{"compound": "CdN6", "space_group": "C2", "method": "GGA-PBEsol", "lowest optical-branch frequency at the BZ center (negative for an imaginary mode) [cm^-1]": 50.50, "mean clamped-ion dielectric constant": 3.469, "mean long-wavelength refractive index": 1.863}
{"compound": "antimonselite (antimony selenide)", "method": "r2SCAN+rVV10", "remark": "without LO-TO splitting", "highest Γ-point phonon frequency [cm^-1]": 230, "observed": "highest zone-centre phonon = 213 cm⁻¹ (at 300 K, by Raman spectroscopy, on a single crystal)"}
{"compound": "2H-molybdenum ditelluride", "system": "+1.5% shear strain between [1-100] and [0001]", "method": "rVV10", "remark": "without LO-TO splitting", "highest Γ-point phonon frequency [cm^-1]": 271, "observed": "unstrained MoTe2 (P63/mmc): highest zone-centre phonon = 290 cm⁻¹ (micro-Raman)"}
{"compound": "Mg3Zn4O7", "space_group": "No. 160", "system": "+3% biaxial strain in the (0001) plane", "method": "r²SCAN", "E_strained − E_unstrained [meV/atom]": 16.95, "avg. in-plane stress (+ = tension) [GPa]": 7.460}
{"compound": "NbNi4Ga", "space_group": "No. 12", "system": "+2% biaxial strain in the (010) plane, other dimensions held", "method": "SevenNet-0 (machine-learned potential)", "lowest optical-branch frequency at the BZ center (negative for an imaginary mode) [cm^-1]": 80.94}
{"compound": "Ba2ZrTiO6", "space_group": "Fm-3m", "method": "r2SCAN+D3(BJ)-ATM", "ε_s": 105.2}
{"compound": "GeSi5", "space_group": "No. 12", "method": "optB88-vdW", "average volume per atom [A^3/atom]": 20.9}
{"compound": "BaTa2S6", "space_group": "No. 162", "method": "BLYP", "average volume per atom [A^3/atom]": 28.5}
{"compound": "Nb2W2C3", "space_group": "Imm2", "method": "r²SCAN", "theoretical bandgap energy [eV]": 0.00}
{"compound": "Mo5PtAl2", "space_group": "P-4m2", "method": "SevenNet-0 (machine-learned potential)", "compression modulus [GPa]": 253}
{"compound": "AlBN2", "space_group": "No. 26", "system": "-3.6% biaxial strain in the (100) plane, other dimensions held", "method": "HSE", "theoretical bandgap energy [eV]": 6.12}
{"compound": "V6NiPt", "space_group": "No. 200", "system": "on the lattice of Ta6NiPt", "method": "HSE", "theoretical bandgap energy [eV]": 0.00}